Simulation summary

r2SCAN+rVV10 predicts that O₉Sc₄Sr₃ (#155) has a formation energy of -3.58 eV per atom. DFT-r2SCAN gives ScZrSb (I4/mmm) (no spin) a shear modulus of 38.9 GPa and a Young's modulus of 103 GPa. DFT-r2SCAN gives delafossite CuO₂Y (#166) a mean linear thermal expansion at 300 K in the full quasi-harmonic approximation by r2SCAN of 2.4 10⁻⁶/K and a share of the positive part of the expansion at 300 K that modes with a negative Grüneisen parameter cancel, by r2SCAN of 58 %. DFT-r2SCAN gives the (021) surface of Rb2KAlO3 (C2/m) a surface energy of 0.44 J/m². DFT-r2SCAN gives Cu₄Pt₅ (#164) a volume of 13.8 Å³ per atom. the RPA on the bulk modulus (on r2SCAN's orbitals) predicts that In5As3S3 (Pmm2) has a bulk modulus by the RPA of 36.7 GPa. r2SCAN+rVV10 predicts that alpha-quartz SiO2 (P3221) has a bulk modulus of 43 GPa. Measurements on it find a bulk modulus of 39 GPa (quartz, 298 K). r2SCAN+U gives BiCo2O6 (P-31m) a largest atomic moment of 0.18 μB, a magnetisation of 0.13 T, a size of the spin polarisation at Fermi level of 100 % and a lead of parallel spins over the best other order of 17 meV per magnetic atom. DFT-r2SCAN gives the (211) face of AlAu₂Zr (#225) a surface energy of 1.30 J/m². r2SCAN+U gives CuNbO₃ (#12) a volume of 13.8 Å³ per atom. Experiment gives it a volume of 13.54 Å³/atom (diffraction). DFT-r2SCAN predicts that Ca₂Pt₆Si₃ (#189) has a bulk modulus of 147 GPa. DFT-r2SCAN predicts that Ruddlesden–Popper O₇Sr₃V₂ (#139) (remark: the magnetic order is undecided) has a net magnetic moment of 0.17 μB per atom. DFT-r2SCAN gives the (110) face of Al₂Nb₃ (#139) a surface energy of 1.83 J/m². DFT-r2SCAN predicts that alpha-AuTi has a formation energy of -0.47 eV per atom. r2SCAN+rVV10 gives the (001) surface of stannite Cu2ZnSiTe4 (I-42m) (remark: may be polar) a surface energy of 1.07 J/m². DFT-r2SCAN gives the (022̄1) face of FeMn₃Si₄ (#146) a surface energy of 2.04 J/m².